Simulation summary

CrCoO₃ (R3̄) | r2SCAN | shear modulus G: 138 GPa | E-modulus: 349 GPa
PbRbF₃ (R3c) | HSE06 with spin-orbit coupling | HSE06 Rashba fraction of the VBM spin texture: 100 %
HfTi3N (Pmn21) | r2SCAN | signed spin polarisation of the current (majority +, minority −): 0.00 % | minimum plasma frequency over all directions: 1.22 eV | plasma frequency maximized over polarization directions: 2.37 eV | resistivity scaling figure of merit ρ0 × λ: 29.2 10⁻¹⁶ Ω m² | best-axis resistivity scaling figure of merit ρ0 × λ: 20.8 10⁻¹⁶ Ω m² | resistivity × electron MFP, worst axis: 57.2 10⁻¹⁶ Ω m²
Co₂DyB₂ (I4/mmm) | r2SCAN | 300 K resistivity of 8-nm-wide square nanowires calculated with the r²SCAN functional: 20.8 uOhm cm
InKSb₄ (Pnma), gap: own, wavelength: 589, thickness: 500 | r2SCAN with independent particles and HSEsol's gap, where absorption reaches 1 per μm | threshold energy hν for an absorption coefficient of 1 per micron: 0.84 eV
ordered Mg₀.₅Zn₀.₅Cl₂ (P2₁/c) | r2SCAN | atomic volume: 23.8 Å^3/atom
RuTa₃ (Fm3̄m) | r2SCAN | magnetic moment: 0.00 μ_B/atom
Hf₂CSe MAX phase | r2SCAN | magnetic moment: 0.00 μ_B/atom
IrOs₁₁Si₁₂ (P3) | r2SCAN | atomic volume: 13.5 Å^3/atom
NbTi₃N₄ (P6₃/mmc), spin-orbit: if heavy | isotropic Eliashberg theory in r2SCAN | superconducting critical temperature Tc from the isotropic Eliashberg equations: 17.0 K
Th₂GeO₆ (Ccce) | HSE06 | atomic volume: 13.2 Å^3/atom
InCdNi₂ (Fm3̄m), spin-orbit: if heavy | linear response in r2SCAN | λep (r2SCAN, with any SOC correction): 0.27
Ti₅Sc₂Ge₂N₁₀ (P2/m) | r2SCAN+rVV10 | ΔEf: -1.58 eV/atom
In₃AsS₃ (Cm) | r2SCAN+rVV10 | ΔEf: -0.58 eV/atom
Ag₂BaO₂ (I4₁/amd) | r2SCAN | volumetric mass density: 6.89 g cm⁻³ | formation energy ΔEcp relative to the most competing phases: 16 meV/atom | E_coh per atom: 3.96 eV/atom
δ-BiB₃O₆, non-spin-polarized | r2SCAN | atomic volume: 8.9 Å^3/atom; vs measured: BiB3O6 (C2): volume = 11.13 Å³/atom (diffraction)